With PBEsol, we obtain for Mn4CoPtNi4 in P4/m (remark: not the ground state) a net magnetization of 1.59 μ_B/atom. Calculations on Ag6SeO6 in R-3 (+1% biaxial strain in the (11-20) plane) with HSE06 yield a computed smallest valence-to-conduction band gap at the same k-point of 1.356 eV, a strain energy per atom of 0.429 meV/atom and an average of the two in-plane principal stresses (tension taken as positive) of 0.647 GPa. Calculations on NbF5 (niobium pentafluoride) in P4/n (at 4.5 GPa) with EV93 yield an electron band mass of 2.92 m₀. Calculations on CaSbO3 in R-3 (+1.5% shear strain between [11-20] and [0001]) with vdW-DF2 yield a strain energy per atom of 0.476 meV/atom and a shearing stress (τ) of 0.663 GPa. Calculations on SrCoZnGa2 in P4/mmm with PBEsol yield a density of states within about 0.2 eV of the Fermi energy of 0.710 states/eV per atom. With rev-vdW-DF2, we obtain for TiOCl in Pmmn a computed electronic band gap of 0.00 eV. As measured, it has a band gap of 2.0 eV (orthorhombic FeOCl type, optical spectroscopy). Calculations on C16H15 in P-1 with r²SCAN+D4 (remark: doubtful: the cell isn't fully relaxed) yield a static dielectric constant ε0 of 3.6. Calculations on Pd2Zn3 in P-3m1 (+3% biaxial strain in the (0001) plane) with r2SCAN yield a computed electronic band gap of 0.00 eV. With SG4, we obtain for TaWNb2Si4P4 in I4mm a volume of 14.5 Å^3/atom. With HSE06, we obtain for Ni3Mo2Al in P4/mmm an elastic stiffness c33 of 289.8 GPa, an elastic stiffness c44 of 147.2 GPa, a νH of 0.319, an isotropic aggregate VP of 6.365 km/s, a shear sound speed (polycrystalline) of 3.283 km/s and a Debye temperature ΘD from the average sound velocity of 473.3 K. With LDA+U, we obtain for Co2PdSiO4 in Fmm2 (+3% biaxial strain in the (001) plane, other dimensions held) a net magnetization of 0.75 μ_B/atom. Calculations on B6PBi3Sb2 in P3m1 with HSEsol yield a computed smallest valence-to-conduction band gap at the same k-point of 0.466 eV. Calculations on Lu2S2Te in P-3m1 with HSE06 yield a computed electronic band gap of 2.18 eV. Calculations on Ga2Al2NSb3 in C2 with HSEsol yield a computed electronic band gap of 0.51 eV. Calculations on Cs5AgO2Te in P4/mmm with MACE-MPA-0 (machine-learned potential) yield a wavenumber of the lowest-lying optical phonon at the Brillouin zone centre (negative if imaginary) of 25.28 1/cm. Calculations on Co2Pb5 in R-3m with PBEsol yield an elastic stiffness c33 of 108.3 GPa, an elastic stiffness c44 of 39.80 GPa, a νH of 0.343, an isotropic aggregate VP of 2.970 km/s, a shear sound speed (polycrystalline) of 1.451 km/s and a Debye temperature ΘD from the average sound velocity of 169.8 K. With r²SCAN+D3(BJ)-ATM, we obtain for C18H10Cl2O2S2 in P-1 a computed smallest valence-to-conduction band gap at the same k-point of 1.443 eV. Experiment gives C18H10Cl2O2S2 (P-1) an optical gap of 2.08 eV (295 K, optical spectroscopy). With DD-RSH-CAM, we obtain for Sr2TeI2 in R-3m a computed electronic band gap of 4.50 eV. With r²SCAN+D3(BJ), we obtain for C4H11NO2Te in Pmn2_1 (remark: doubtful: it relaxed to a cell whose proportions differ from the given one's by over 8%) a volume of 9.0 Å^3/atom. With PBEsol, we obtain for NbIr4Al in F-43m a density of states within about 0.2 eV of the Fermi energy of 0.874 states/eV per atom. Calculations on PtAuF4 in C2/m with PBEsol yield a formation enthalpy of -0.79 eV per atom. Calculations on Hf3GeO in Cmcm (-1.2% uniaxial strain along [100]) with optB88-vdW (remark: doubtful: the k-mesh, or the interpolation on it, may be too coarse) yield a density of states within about 0.2 eV of the Fermi energy of 0.301 states/eV per atom. With HSE06+D3(BJ), we obtain for C10H8Cl2CuI2N2 in P-1 (+0.5% uniaxial strain along [100]) a net magnetization of 0.04 μ_B/atom. With PBEsol, we obtain for TaCu in R-3m a density of states within about 0.2 eV of the Fermi energy of 0.765 states/eV per atom, an average band velocity magnitude at EF of 5.402 10⁵ m/s and a ΔE relative to the CsCl-type structure of 81.86 meV/atom.